DFT results

[r2SCAN-L] AlAu2BSe4 [I-4, #82], fixed Ag2AlBSe4 cell: calculated smallest direct gap = 0.513 eV
[SOGGA] Sn3Br2I4 [P-3m1]: calculated smallest direct gap = 1.565 eV
[sX-LDA] Ba2MgMoO6 [Fm-3m]: calculated smallest direct gap = 3.374 eV, median energy of the optical transitions = 9.173 eV; vs lab value: band gap = 2.7 eV (powder, diffuse reflectance)
[LDA] R-Nb2O5: calculated smallest direct gap = 2.963 eV; vs lab value: Nb2O5 (orthorhombic T-phase, Pbam): band gap = 3.42 eV (powder, UV-vis spectroscopy)
[B1WC] GaAlSc2N4 [Pm, #6], at 20 GPa: calculated smallest direct gap = 3.046 eV
[r2SCAN+rVV10] X2-Sc2SiO5 [C2/c, #15], +1.5% equibiaxial strain in (001), other strain components zero: calculated smallest direct gap = 4.901 eV
[evGW0@PBEsol] PdTeO3 [P21/m, #11], +2% equibiaxial strain in (001), other strain components zero: calculated smallest direct gap = 2.173 eV, median energy of the optical transitions = 6.660 eV
[WC] Ba3ZrTi2O9 [Amm2], at 12 GPa: calculated smallest direct gap = 2.284 eV
[TPSSh] orthorhombic-I ZrO2 [Pbca], +3% shear strain between [010] and [001]: calculated smallest direct gap = 4.922 eV; vs lab value: unstrained ZrO2 (monoclinic, P21/c): smallest direct gap = 5.3 eV (electron energy loss spectroscopy)
[HSE06] MgPb3Sn2Se6 [P3m1], +2% uniaxial strain along [11-20], other dimensions held: calculated smallest direct gap = 0.445 eV
[HSE06] GaNaTe2 [P-4m2, #115], fixed AgGaTe2 cell: calculated smallest direct gap = 1.330 eV, median energy of the optical transitions = 5.621 eV
[r²SCAN] Nb9AsO25 [P4/n], +1.5% uniaxial strain along [110]: calculated smallest direct gap = 2.789 eV
[HSE06] Hf2TiS3Se3 [R3, #146]: calculated smallest direct gap = 1.578 eV, hole mass (harmonic mean over directions) = 0.275 m_e
[HSE06+D3] C9H6CrO3 [P21/m, #11], at 2 GPa: calculated smallest direct gap = 4.333 eV
[SOGGA] MgSr2Cl6 [C2/m, #12]: calculated smallest direct gap = 4.187 eV
[DD-PBE0+SOC] CdK2SiTe4 [Fmm2, #42]: calculated smallest direct gap = 1.475 eV